crystal; symmetry; system; functional; remark; result; lab value
SrTiO3; P4mm; +1.6% biaxial strain in the (001) plane, other dimensions held; r2SCAN meta-GGA; -; calculated lowest direct band-gap energy E_dir 2.657 eV; unstrained SrTiO3 (perovskite, Pm-3m): smallest direct gap = 3.75 eV (ellipsometry)
FePtAs; P-62m; -; SevenNet-l3i5 (machine-learned potential); -; volume per atom 14.5 A^3/atom; -
Li4NCl; R-3m; -3% biaxial strain in the (0001) plane; DFT (PBEsol); without LO-TO splitting; highest-frequency Γ mode without LO–TO splitting 638 1/cm; -
Rb2FBr; P4/mbm; -; DFT (PBE); -; "cell length a 8.108 angstrom; lattice parameter c 3.937 angstrom; theoretical density 3.462 g/cc; average nearest-neighbor distance 2.965 angstrom; minimum distance from F to its nearest neighbors 2.753 angstrom; largest F–ligand distance in the first coordination shell 2.753 angstrom"; -
Li2TaNbO6; P4/m; -; DFT (PBE); -; electron effective mass 0.46 m₀; -
Ge2TiSbTe5; P3m1; -2% uniaxial strain along [11-20]; rev-vdW-DF2; -; average transverse strain 0.640 %; -
HfZr2TiO8; P2/m; +2% biaxial strain in the (001) plane; PET-OMat-S (machine-learned potential); -; volume per atom 12.6 A^3/atom; -
ZrNBr; -; two-dimensional crystal, -1% biaxial strain in its plane; HSE06@PBE; -; calculated lowest direct band-gap energy E_dir 3.254 eV; -